Simulation summary

According to HSE06, ScIrGa₂ [Cmcm, orthorhombic] (+3% uniaxial strain along [010]) has an average volume per atom of 17.0 Å3/atom.

According to r2SCAN, Ta2V2CN [P-3m1] has an average volume per atom of 12.2 Å3/atom.

At the SCAN level, ordered RhZn₀.₅Mg₀.₅ [P4/mmm, tetragonal] shows an average volume per atom of 13.8 Å3/atom.

At the GAM level, ScAgSSe [R3m] shows an average volume per atom of 23.9 Å3/atom.

According to PBEsol, Zr₃ScAu₄ [I4mm, tetragonal] has an average volume per atom of 19.3 Å3/atom.

At the HSE06 level, MgSc₂Au [P4/mmm, tetragonal] shows an average volume per atom of 21.2 Å3/atom.

According to r2SCAN+D3(BJ), PdCu2 [C2/m] (at 8 GPa) has an average volume per atom of 11.9 Å3/atom.

At the PBEsol level, Mn₂Fe₂N [P4/mmm, tetragonal] shows an average volume per atom of 9.9 Å3/atom.

At the LDA level, PbSnSSe [R3m, rhombohedral] (+0.8% uniaxial strain along [1-100]) shows an average volume per atom of 25.4 Å3/atom.

At the MACE-MPA-0 (machine-learned potential) level, Sc₃SeS₂ [Immm, orthorhombic] shows an average volume per atom of 18.5 Å3/atom.

According to LDA, Y₂ScGaN₄ [R3m, rhombohedral] has an average volume per atom of 12.0 Å3/atom.

At the vdW-DF-C09 level, Na₂AlGaS₄ [I-42m, tetragonal] shows an average volume per atom of 19.4 Å3/atom.

According to LDA, Nb4CN3 [Pm] has an average volume per atom of 11.6 Å3/atom.

At the AM05 level, Ti2ZnN [P63/mmc] shows an average volume per atom of 12.7 Å3/atom.

At the r2SCAN level, MgH₂ [Pnma, orthorhombic] shows an average volume per atom of 8.1 Å3/atom. In experiments on MgH2 (P42/mnm), the volume is 10.27 Å³/atom (diffraction).

According to PBEsol, NiPdAg₂O₄ [P2/m, monoclinic] (-1% biaxial strain in the (001) plane) has an average volume per atom of 12.3 Å3/atom.